{"formula": "chalcopyrite CuAlS2", "sg": "I-42d, No. 122", "xc": "PET-OMAD-S (machine-learned potential)", "atomic volume [Å3/atom]": 18, "measured": "volume = 18.57 Å³/atom (diffraction)"}
{"formula": "FeBi2O4", "sg": "P4/ncc, No. 130", "xc": "PBE+U", "atomic volume [Å3/atom]": 16}
{"formula": "SnPbGe2", "sg": "R3m", "case": "+0.5% uniaxial strain along [0001]", "xc": "MACE-MPA-0 (machine-learned potential)", "atomic volume [Å3/atom]": 30}
{"formula": "LiNb2AgO6", "sg": "R32, No. 155", "case": "+1% axial strain in the [0001] direction", "xc": "PBE", "atomic volume [Å3/atom]": 12}
{"formula": "Ta2Nb2V3N7", "sg": "C2/m", "case": "+1.2% biaxial strain in the (001) plane", "xc": "PBEsol", "atomic volume [Å3/atom]": 10}
{"formula": "Zr3Ge3N8", "sg": "R3, No. 146", "xc": "PBE", "atomic volume [Å3/atom]": 14}
{"formula": "MoSb", "sg": "P6_3/mmc, No. 194", "xc": "PBE", "atomic volume [Å3/atom]": 22}
{"formula": "NaO4I", "sg": "F-43m, No. 216", "xc": "PBE", "atomic volume [Å3/atom]": 24, "measured": "NaO4I (I41/a): volume = 14.18 Å³/atom (diffraction)"}